## Rb2Mg3GeP4 (C222)
AFQMC on cohesion (against r2SCAN+rVV10) results
correction by AFQMC to the cohesive energy: -0.12 eV per atom

## Cd6MgNa (P-6m2)
r2SCAN meta-GGA results
shear modulus: 17 GPa
Young's modulus: 44 GPa

## Ga3Zr (I4/mmm), treated as non-magnetic
r2SCAN meta-GGA results
density: 7.25 g/cm³
cohesive energy: 4.06 eV/atom
states at Fermi level: 0.257 per eV per atom

## HfLaO5Sc (P2_12_12_1)
r2SCAN meta-GGA results
energy of formation: -3.81 eV per atom

## BaO2Pd (Cmcm)
G0W0@r2SCAN, before the exciton results
theoretical band gap by G0W0, before the exciton: 1.84 eV

## GeSb2Se5 (P2_1/c)
r2SCAN+rVV10 results
theoretical least direct gap: 0.62 eV

## YScV2Ge2 (P4/nmm)
r2SCAN meta-GGA results
volume: 19.1 Å³ per atom

## SbSc (P6_3/mmc)
r2SCAN+rVV10 results
energy of formation: -1.12 eV per atom
experiment: SbSc (Fm-3m): formation enthalpy = -224 kJ/mol (298 K, direct synthesis calorimetry)